Simulation summary

Compound; Symmetry; System; experiment; Method; Remark; Result
cubic BaSnO3; Pm-3m; +1% uniaxial strain along [001], other dimensions held; BaSnO3 (cubic perovskite, Pm-3m): band gap = 2.99 eV (single crystal, 298 K, indirect, melt-grown, undoped, optical absorption); HSE06@PBE; -; calculated band gap 2.37 eV
galena (PbS); Fm3̄m; (001) in-plane biaxial strain of +0.75%; unstrained PbS (Fm-3m): highest zone-centre phonon = 65.04 cm⁻¹ (300 K, zone-centre TO phonon); optB86b-vdW; without LO-TO splitting; top optical phonon 74 cm⁻¹
Li₂TaNbO₆; R3; P = 6 GPa; -; GGA-PBEsol; -; calculated smallest direct gap 3.659 eV
Bi₂Sb₂Se₃Te₃; Cm; -; -; HSE03; doubtful: the step to a band edge, which was taken from another method's bands, may not hold here; calculated smallest direct gap 0.309 eV
A15 Cr₃Si; -; P = 4 GPa; Cr3Si (Pm-3n) at ambient pressure: volume = 11.81 Å³/atom (diffraction); SCAN; -; volume 10.9 Å³ per atom
WTiP2Cl2; P-6m2; -; -; GGA-PBEsol; -; density of states within about 0.2 eV of the Fermi level 0.774 states/eV per atom
TiNbO₄; I4̄m2; -; -; r²SCAN; -; net moment 0.13 μB per atom
Cs₂AgBiBr₆ double perovskite; -; -; -; GGA-PBEsol; -; mean electron mass 0.28 electron masses